Computed values

| crystal | symmetry | theory | cell volume per atom [Å^3/atom] | measured |
|---|---|---|---|---|
| InSSc2 | P6_3/mmc | r2SCAN | 20.9 | - |
| Fe3InSn2 | P6/mmm | r2SCAN | 18.1 | - |
| ordered MgTe0.75S0.25 | Pmm2 | r²SCAN+rVV10 | 30.3 | - |
| HfTe5 | Cmcm | vdW-DF-cx | 32.5 | volume = 32.95 Å³/atom (diffraction) |
| vaterite-type BGdO3 | C2/c | r2SCAN | 11.3 | volume = 11.34 Å³/atom (293 K, diffraction) |
| Zr5Pb3Sn | P63/mcm | r2SCAN | 23.1 | - |
| CHf4N | I4_1md | r²SCAN+rVV10 | 15.7 | - |
| NdRhCu | Imma | r2SCAN | 17.8 | - |
| Ag3Ga8Tb3 | Immm | r2SCAN | 18.8 | - |
| O6Sc3Y | Ia-3 | r²SCAN+rVV10 | 12.5 | - |
| LaPd5 | P6/mmm | r2SCAN | 18.4 | volume = 17.97 Å³/atom (diffraction) |
| TiOF | P4/mmm | r²SCAN+D4 | 10.6 | - |
| Au4K2Sr | R-3m | optB88-vdW | 27.2 | - |
| CaCu4P3 | P4/mmm | r2SCAN | 14.6 | - |
| AsGd3S2 | P-3m1 | r²SCAN+rVV10 | 22.8 | - |
| CoFe14Si | Cmmm | r2SCAN | 11.6 | - |
| N2SrTa | R-3m | r2SCAN | 13.2 | - |
| NaPb4S5 | Immm | r²SCAN+rVV10 | 24.9 | - |
| In5Te6 | R-3m | r²SCAN+rVV10 | 30.5 | - |
| KPr3Te4 | P6_3/mmc | r²SCAN+rVV10 | 35.0 | - |
| NaRhO2 | P63/mmc | r²SCAN+rVV10 | 10.7 | NaRhO2 (R-3m): volume = 10.75 Å³/atom (diffraction) |
| Hf4N5Y | I4/m | r2SCAN | 12.1 | - |
| Ca3NiSn3 | C2/m | LDA | 24.4 | - |
| Rb2Ba(CO3)2 | R-3m | r2SCAN | 17.2 | - |